First-principles data

Task: estimate the TPSS result for CuCo₂AlO₄ (space group C2/m, no. 12) (+1.5% equibiaxial strain in (001)).
Answer: density of states within about 0.2 eV of the Fermi level 0.315 states/eV per atom, energy relative to the unstrained cell 4.574 meV/atom and mean in-plane stress, positive in tension 5.178 GPa

Task: estimate the r2SCAN result for In₃GaPAs₃ (space group Pmm2, no. 25).
Answer: lattice constant a 4.191 Å, lattice constant b 4.204 Å, lattice constant c 11.93 Å, density 5.292 g/cm³ and mean distance to the nearest neighbour 2.554 Å

Task: estimate the HSE06@PBE result for BaSrHfZrO₆ (space group P2/m, no. 10).
Answer: computed band gap 5.19 eV

Task: estimate the PBE result for BaTiO3 (space group Amm2) (+1.5% uniaxial strain along [100]).
Answer: lowest optical phonon at the zone centre (negative if imaginary) -179.1 cm⁻¹, mean electronic relative permittivity 5.769 and long-wavelength refractive index (mean over directions) 2.402
Experiment gives unstrained BaTiO3 (orthorhombic, Amm2) a refractive index of 2.395 (at 589 nm, least principal value). Experiment gives unstrained BaTiO3 (tetragonal perovskite, P4mm) an electronic permittivity of 5.3 (single crystal, ellipsometry).

Q: What does r2SCAN give for L12 MnNi₃ (space group Pm3̄m, no. 221)?
A: The density of states within about 0.2 eV of the Fermi level is 0.471 states/eV per atom, the spin polarisation near the Fermi level is -13.68 % and the largest spin moment on one atom is 3.435 μB.
Experimentally, it has an ordered moment of 3.18 μB (for Mn, ordered alloy, average Mn moment).

Q: What does PBE give for iron (space group I4/mmm, no. 139) (+1.6% equibiaxial strain in (001))?
A: The strain normal to the (001) plane is -1.203 %.

Q: What does r2SCAN give for La₃Mn₃Al₂C₂ (space group P4̄m2, no. 115) (at a pressure of 4 GPa)?
A: The density of states within about 0.2 eV of the Fermi level is 0.580 states/eV per atom, the spin polarisation near the Fermi level is -12.48 % and the largest spin moment on one atom is 3.742 μB.

Task: estimate the r2SCAN+rVV10 result for B2 CoTi (space group Pm-3m).
Answer: magnetic moment 0.45 μB/atom

Task: estimate the LDA result for ordered In₁.₅Al₀.₅O₃ (space group R3, no. 146).
Answer: hole mass (harmonic mean over directions) 2.409 m_e

Q: What does r2SCAN0 give for cristobalite-like boron phosphate?
A: The computed smallest direct gap is 10.77 eV.

Q: What does WC give for Pb2ZrTaO6 (space group P4/mmm) (-0.75% biaxial strain in the (001) plane)?
A: The density of states within about 0.2 eV of the Fermi level is 0.425 states/eV per atom, the energy relative to the unstrained cell is 1.963 meV/atom and the mean in-plane stress, positive in tension is -2.989 GPa.

Q: What does LDA give for a freestanding sheet of MoTaS₄ (using the MoReS₄ cell parameters)?
A: The density of states within about 0.2 eV of the Fermi level is 0.542 states/eV per atom.